formula & space group & system & method & remark & cell volume per atom [Å^3/atom] & observed \\
\hline
monoclinic Mg3Sn3Se2Te4 & C2/m, no. 12 & ε_[001] = +3%, uniaxial & HSE06 hybrid DFT & - & 28.3 & - \\
tetragonal Nb6IrCo & I4/mmm, no. 139 & - & DFT (PBEsol) & - & 16.2 & - \\
tetragonal NiAuCu2In8 & I4/mmm, no. 139 & - & r2SCAN meta-GGA & - & 21.1 & - \\
Ti4AlN3 MAX phase & - & biaxially strained by -2.4% in the (0001) plane & GFN1-xTB (tight binding) & - & 10.0 & unstrained Ti4AlN3 (P63/mmc): volume = 11.33 Å³/atom (diffraction) \\
tetragonal MgSn2S2Se & I4mm, no. 107 & - & DFT (PBEsol) & - & 23.2 & - \\
orthorhombic In5GaSb6 & C222, no. 21 & biaxially strained by +1% in the (010) plane & rMS-RPBEl & - & 35.0 & - \\
rhombohedral Pt2Pb5 & R-3m, no. 166 & - & PET-OMAD-S (machine-learned potential) & - & 26.6 & - \\
alpha-tin selenide & - & - & DFT-LDA & - & 25.9 & SnSe (Fm-3m): volume = 27.27 Å³/atom (diffraction) \\
orthorhombic Ti2I5Br & Amm2, no. 38 & biaxially strained by +2% in the (001) plane & HSE06+D3 & - & 37.5 & - \\
Fe4CoIn2 & R-3m & +1.5% uniaxial strain along [0001] & PET-OMat-S (machine-learned potential) & - & 14.1 & - \\
monoclinic Hf3Ti5C4S2O2 & Pm, no. 6 & - & MACE-MPA-0 (machine-learned potential) & - & 12.3 & - \\
triclinic C4H10O & P1, no. 1 & pressure: 1.5 GPa & HSE06+D3(BJ) & doubtful: the cell isn't fully relaxed & 6.9 & C4H10O (P1) at ambient pressure: volume = 7.99 Å³/atom (110 K, diffraction) \\
orthorhombic NbCoSi & Imma, no. 74 & - & MACE-MPA-0 (machine-learned potential) & - & 13.0 & - \\
monoclinic In2ZnSiO4 & C2/m, no. 12 & - & r2SCAN meta-GGA & - & 12.1 & - \\
BaSnBi2 & Cmcm & - & DFT-LDA & - & 33.1 & - \\
monoclinic Ca2TiSnPN3 & Pm, no. 6 & - & MACE-MPA-0 (machine-learned potential) & - & 14.9 & - \\
monoclinic Ti2WMoC4 & C2/m, no. 12 & - & r2SCAN+D3(BJ) & - & 10.1 & - \\
KInI3 & R3 & - & r2SCAN meta-GGA & - & 44.9 & - \\
monoclinic TiAl6 & C2/m, no. 12 & - & r2SCAN meta-GGA & - & 16.2 & - \\
triclinic C18H12N6NiS4 & P-1, no. 2 & pressure: 4 GPa & rVV10 & doubtful: the cell isn't fully relaxed & 10.6 & C18H12N6NiS4 (P-1) at ambient pressure: volume = 12.39 Å³/atom (15 K, diffraction) \\
SrScAgTe3 & P21/m & - & r2SCAN meta-GGA & - & 30.0 & - \\
orthorhombic In2Ga3AlAs6 & C222, no. 21 & biaxially strained by -1.5% in the (001) plane & TM & - & 23.9 & - \\
Pd4In & Imma & - & DFT (PBEsol) & - & 15.6 & - \\
tetragonal CoPt6In & P4/mmm, no. 123 & biaxially strained by -1% in the (001) plane & r2SCAN meta-GGA & not the ground state & 15.3 & - \\
ZrTiIr4Cu2 & P4/mmm & +2% biaxial strain in the (100) plane & DFT (PBEsol) & - & 14.4 & - \\
hexagonal manganese(II) oxide & P6_3mc, no. 186 & - & DFT (PBEsol) & - & 13.3 & MnO (Fm-3m): volume = 10.97 Å³/atom (diffraction) \\
Ga4AlBP6 & P3m1 & - & DFT-LDA & - & 18.6 & - \\
Hg7In & Fm-3m & - & DFT (PBEsol) & - & 23.6 & - \\
K4NiO4 & C2/m & spins alternating (010) planes & DFT (PBEsol) & - & 17.2 & - \\
tetragonal Hf5Bi4 & I4/m, no. 87 & biaxially strained by +1.6% in the (001) plane & r2SCAN meta-GGA & - & 26.7 & - \\
trigonal InGa5P2As4 & P3m1, no. 156 & - & DFT (PBEsol) & - & 22.6 & - \\
tungsten & - & ε_[111] = -1.5%, uniaxial & PET-OMat-S (machine-learned potential) & - & 16.1 & unstrained W (Im-3m): volume = 15.85 Å³/atom (298 K, diffraction) \\